| crystal | symmetry | experiment | method | remark | result |
|---|---|---|---|---|---|
| Pb7O4(BO3)Br3 | C2/c | - | DFT (PBE) | it relaxed far from the starting structure | formation energy from the elements -1.31 eV/atom |
| Ba2Cu3O4Cl2 | I4/mmm | - | HSE06 hybrid DFT | - | magnetization M 0.09 μ_B/atom |
| Zn2Mo3O8 | P63mc | - | PBE0 | - | formation energy from the elements -1.85 eV/atom |
| β-Na2S2 | - | - | PBE0 | - | calculated smallest direct gap 3.08 eV |
| SiI4 | Pa-3 | - | vdW-DF3-opt2 | - | calculated bandgap 2.47 eV |
| Na2Ti2Sb2O | I4/mmm | volume 20.40 Å³/atom (diffraction) | r2SCAN meta-GGA | - | atomic volume 20.5 A^3/atom |
| B1 ZrC | - | C44 159.3 GPa (single crystal, 298 K, carbon-deficient, ZrC0.89 to ZrC0.94) | PBE0 | - | C33 500 GPa; C44 177 GPa; C66 177 GPa |
| Cd2SnO4 | Pbam | - | r2SCAN meta-GGA | - | formation energy from the elements -1.55 eV/atom |
| BaGa2Ge2O8 | P21/c | volume 15.61 Å³/atom (diffraction) | revPBE+D3 | - | atomic volume 15.9 A^3/atom |
| GdAlO3 perovskite | Pnma | a = 5.29, b = 7.44, c = 5.25 Å (powder XRD, on the paper's own axes) | DFT (PBE) | - | lattice parameter along the a axis 5.373 Å; b 7.509 Å; length of lattice vector c 5.281 Å |
| K2Zn(CN)4 | Fd-3m | - | PBE+D3 | - | calculated smallest direct gap 6.12 eV |
| L12 LaPd3 | Pm-3m | - | vdW-DF3-opt2 | - | formation energy from the elements -0.82 eV/atom |